Calculated properties

KInO2 (R-3m, #166) by r2SCAN+D4 => static k value 10
KIrF6 (R-3m) by SevenNet-0 (machine-learned potential) => E_f -1.9 eV/atom
K2Li2SnTe4 (Fmm2, #42) by r²SCAN => average volume per atom 32 A^3/atom
Mg2AgZn2Hg (C2/m) by rSCAN => average DOS within approximately ±0.4 eV of the Fermi level 0.257 states/eV per atom
YSbO3 (R3m, #160), external pressure of 1.5 GPa by SG4 => static k value 9
Y3SbBi2 (P-3m1) by LDA => average DOS within approximately ±0.2 eV of the Fermi level 0.155 states/eV per atom
In4Al3P6As (R3m) by SCAN+rVV10 => E_f -0.5 eV/atom
Sr2IrCd (Cm, #8), +0.75% isotropic strain within the (001) plane by MACE-MPA-0 (machine-learned potential) => average volume per atom 37 A^3/atom
YPd2B2C (I4/mmm) by PBEsol => room-temperature resistivity 54 μΩ-cm
ZnSiO3 (Amm2), on the lattice of ZnGeO3 by HSE06 => calculated electronic band gap 4.5 eV
ZrTiMo2N2 (Pm) by WC => average DOS within approximately ±0.2 eV of the Fermi level 0.572 states/eV per atom
AlB3Sb3As (Pm) by SevenNet-l3i5 (machine-learned potential) => bulk modulus K 69 GPa
Cu2ZnSnS4 (I-4, #82), uniaxially strained by -1.5% along [001] by PBEsol (remark: without LO-TO splitting) => highest-frequency Γ mode without LO–TO splitting 340 1/cm; vs measured: unstrained Cu2ZnSnS4 (I-4): highest zone-centre phonon = 352 cm⁻¹ (single crystal, polarised Raman scattering)
PbAlBHfSe6 (R3, #146) by LDA => E_f -0.6 eV/atom
MgVI4 (R-3m, #166), +3.6% strain along [11-20], no Poisson relaxation by rVV10 => lowest zone-center optical phonon frequency (negative if imaginary) 17.50 1/cm
HfRhBi (F-43m, #216) by RPA@r2SCAN => E_f -0.7 eV/atom
InZnRhO4 (Imma, #74) by AM05 => me* 0.51 m_e
LaBiO2S (P3m1, #156) by PBEsol (remark: without LO-TO splitting) => highest-frequency Γ mode without LO–TO splitting 398 1/cm
η-Ti3N2 by r2SCAN+rVV10 => average volume per atom 11 A^3/atom
Cd2Mg2S3Se (R3m, #160) by GW (G0W0 from PBE) => calculated electronic band gap 2.8 eV
TiNiPt5 (P4/mmm) by r²SCAN => magnetic moment per atom 0.4 Bohr magnetons per atom
magnetite (Fe3O4) (Fd-3m, #227), external pressure of 10 GPa by r²SCAN => average volume per atom 10 A^3/atom; vs measured: Fe3O4 (Fd-3m) at ambient pressure: volume = 10.53 Å³/atom (8 K, diffraction)
AgLiHgSiTe4 (I-4, #82) by r²SCAN => calculated electronic band gap 0.8 eV
MnPt3 (Pm-3m, #221), cell parameters taken from MnFe3 by r2SCAN+rVV10 => magnetic moment per atom 1.1 Bohr magnetons per atom; vs measured: unstrained MnPt3 (Cu3Au type, Pm-3m): saturation moment per atom = 1.03 μB (77 K)
Mg2Y2Cu2As3P (Cm, #8) by HSE06 => average volume per atom 20 A^3/atom
Cd4S2SeTe (Cm, #8) by r²SCAN => lowest zone-center optical phonon frequency (negative if imaginary) 30.59 1/cm
Ti2Mo2SSe7 (P3m1, #156) by PBEsol (remark: doubtful: it includes the strain energy of another functional's geometry) => E_f -0.9 eV/atom
Ba3Mg2Cu2P4 (P-3m1, #164) by WC => E_f -0.9 eV/atom
SrOCl (C2/m) by r2SCAN+D3(BJ) (remark: doubtful: it relaxed to a cell whose proportions differ from the given one's by over 8%; without LO-TO splitting) => highest-frequency Γ mode without LO–TO splitting 834 1/cm
V7Rh (Im-3m, #229) by MACE-MPA-0 (machine-learned potential) => lowest zone-center optical phonon frequency (negative if imaginary) 137.5 1/cm
kesterite Cu2ZnGeS4 (I-4, #82), +2% isotropic strain within the (100) plane by r²SCAN => average volume per atom 19 A^3/atom
PbO2 (I4/m) by HSE06 => average volume per atom 17 A^3/atom; vs measured: PbO2 (P42/mnm): volume = 13.87 Å³/atom (diffraction)